AM05 predicts that S (space group #221) (+1.5% uniaxial deformation along [111]) (remark: doubtful: the k-mesh, or the interpolation on it, may be too coarse) has a volume of 16.3 Å³/atom. Experimentally, unstrained S (Fddd) has a volume of 25.76 Å³/atom (298 K, diffraction).
r2SCAN meta-GGA gives Si4Ge3C (space group #6) (remark: doubtful: it includes the strain energy of another functional's geometry) a ΔHf of 0.29 eV atom⁻¹.
rigid-ion Morse (force field) gives MgZn2O3 (space group #156) (at 16 gigapascals) a volume of 10.8 Å³/atom.
GGA-PBE predicts that TiSi (space group #65) has a min. optical phonon freq. at Γ (imag. as negative) of 127.4 cm^-1.
HSE06@PBE gives NaLiTa2O6 (space group P4/mmm) a calculated direct gap Eg,dir of 4.149 eV.
HSE06 hybrid DFT gives ordered W0.5Mo0.5Se1.5Te0.5 (space group #156) a calculated direct gap Eg,dir of 1.216 eV.
vdW-DF-C09 predicts that CdI2-type HfS2 has a volume of 21.3 Å³/atom.
rSCAN predicts that MgCd4O5 (space group I-4) (remark: doubtful: it includes the strain energy of another functional's geometry) has a ΔHf of -1.52 eV atom⁻¹.
HSE06 hybrid DFT gives a freestanding sheet of HfVS3Se a largest atomic spin magnetic moment of 1.206 μ_B.
PET-OMAD-S (machine-learned potential) gives Sc2YInO6 (space group #146) (ε_biax = +1.5% in the (0001) plane, all other strains zero) an energy relative to the unstrained structure of 7.118 meV/atom and an average in-plane normal stress (+ tensile, − compressive) of 5.980 GPa.
PBE+D4 gives Ga2AlSbAs2 (space group I-4m2) a ΔHf of -0.25 eV atom⁻¹.
r2SCAN+D4 predicts that coloradoite (HgTe) has a volume of 35.1 Å³/atom. In experiments on it, the volume is 33.50 Å³/atom (diffraction).